compound, space group, case, functional, remark, result, experiment
Pd2In3, P-3m1, +1.2% uniaxial strain along [0001], LDA, -, "near-Fermi-level density of states (DOS, window half-width ≈ 0.2 eV) 0.306 states/eV per atom", -
cubic Mg₂PdSc, "F4̄3m, cubic", -, GGA-PBEsol, -, θD from the mean sound velocity 307.1 K, -
NaNCO, R3m, at 10 GPa, HSE06@PBE, -, calculated bandgap 6.2 eV, -
monoclinic silver(I) carbonate, -, P = 7.5 GPa, LDA, -, volume 11 A^3/atom, Ag2CO3 (P21/m) at ambient pressure: volume = 12.57 Å³/atom (diffraction)
orthorhombic Al₄As₂InP₃, "Imm2, orthorhombic", "-3.6% biaxial strain parallel to (001), zero out-of-plane strain", r²SCAN, -, E(ε) − E(0) 35.33 meV atom⁻¹; ⟨σ∥⟩ (tension positive) -7.559 GPa, -
tetragonal Cd₃Se₂Te, "I4̄m2, tetragonal", -, HSE, -, calculated bandgap 1.3 eV, -
monoclinic CaIn₂OS₃, "Cm, monoclinic", -, HSE, -, calculated bandgap 2.6 eV, -
trigonal CdS₃TeZn₃, "P3m1, trigonal", uniaxially strained by +0.75% along [11̄00], HSE, -, volume 24 A^3/atom, -
CuAu-ordered GaAlAs2, P-4m2, -, r²SCAN, -, density ρ 4.486 g cm⁻³; mean nearest-neighbour distance 2.455 Å; a-axis lattice constant 4.014 Å; cell length c 5.665 Å; shortest Ga–X distance (X any atom) 2.459 Å, -
orthorhombic GeO₈SiSr₄, "F222, orthorhombic", -, GGA-PBEsol, doubtful, hole effective mass (harmonic mean over directions) 2.173 mₑ, -
Ga4PAs2Sb, I-4, -2% uniaxial strain along [110], GGA-PBEsol, -, volume 23 A^3/atom, -
MgZnSi2Sb3P, P1, -, HISS, doubtful: it includes the strain energy of another functional's geometry, mixing energy relative to MgZnSi₂P₄ and MgZnSi₂Sb₄ in the I4̄ structure 28.64 meV atom⁻¹, -
tetragonal AuPtTi₂, "P4/mmm, tetragonal", -, HSE, -, calculated bandgap 0.0 eV, -
SrAl2S4, I422, -0.8% biaxial strain in the (110) plane, PET-OMat-S (machine-learned potential), without LO-TO splitting, maximum zone-center phonon frequency (no LO-TO splitting) 504 cm^-1, -
hexagonal CdKP, "P6₃/mmc, hexagonal", -, vdW-DF3-opt1, -, incompressibility 34 GPa, -
rhombohedral AsLiSe₂, "R3m, rhombohedral", -, r²SCAN, -, electron band mass 0.19 mₑ, -
Au2AgAl, Cmmm, -, GGA-PBEsol, doubtful, unit-cell parameter b 7.204 Å, -
In2NAs, R3m, on the lattice of In2NP, r²SCAN, doubtful, ab-plane electron-phonon resistivity at 300 K 76.57 μΩ-cm; phonon contribution to the c-axis resistivity at 300 K 154.3 μΩ-cm; dimensionless electron–phonon coupling λel-ph 0.292; conduction-electron mean free path at 300 K 8.642 nm, -
monoclinic HgPbSn₂Te₄, "P2/m, monoclinic", -, HSE, -, calculated bandgap 0.0 eV, -
Ag2ZnSiTe4, I-42m, -, PBE0, -, calculated bandgap 1.5 eV, -
tetragonal AgGeV, "P4/nmm, tetragonal", same cell size and shape as MgVGe, optPBE-vdW, -, "near-Fermi-level density of states (DOS, window half-width ≈ 0.2 eV) 1.026 states/eV per atom", -
Hg7Cu, Fmmm, -, HSE, -, volume 23 A^3/atom, -
Hf5Te, C2/m, -, r²SCAN, -, mean distance between the hafnium site and the 10 closest atoms 3.122 Å, -
tetragonal CaGa₄, "I4/mmm, tetragonal", -, HSE, -, ΔHf -0.4 eV per atom, -
hexagonal Hf₄O₂SnZn, "P6̄m2, hexagonal", -, SevenNet-l3i5 (machine-learned potential), -, incompressibility 126 GPa, -
tetragonal AgBiCr₂F₈, "I422, tetragonal", -, GGA-PBEsol, -, volume 14 A^3/atom, -
orthorhombic silicon dioxide, "C222₁, orthorhombic", P = 4 GPa, BKS (force field), -, volume 13 A^3/atom, SiO2 (C2221) at ambient pressure: volume = 15.08 Å³/atom (diffraction)
monoclinic LaO₈ScTa₂, "C2, monoclinic", "(100) biaxial strain, ε = -1%", HSE, -, calculated bandgap 5.3 eV, -
tetragonal Co₂HfSi₂, "I4/mmm, tetragonal", +2.4% [100]/[001] shear strain, GGA-PBEsol, -, minimum optical phonon frequency ω_min at the Γ point (imaginary modes negative) 136.4 cm^-1, -
tetragonal HgPdZr₄, "P4/mmm, tetragonal", -, r²SCAN, -, volume 21 A^3/atom, -
tetragonal AuPtY₂, "P4/mmm, tetragonal", same cell size and shape as Ca₂PtAu, GGA-PBEsol, -, "direction-averaged Drude plasma frequency 6.149 eV; free-carrier plasma energy in the ab plane 6.243 eV; Drude ħω_p (c-axis component) 5.955 eV; product of resistivity and electron mean free path, averaged over directions 8.892 10⁻¹⁶ Ω m²; resistivity–mean free path product in the basal plane 8.528 10⁻¹⁶ Ω m²; ρ0λ along c 9.720 10⁻¹⁶ Ω m²", -
monoclinic Ca₂LuO₆W, "C2/m, monoclinic", -, r2SCAN+D3(BJ)-ATM, -, "near-Fermi-level density of states (DOS, window half-width ≈ 0.2 eV) 0.447 states/eV per atom", -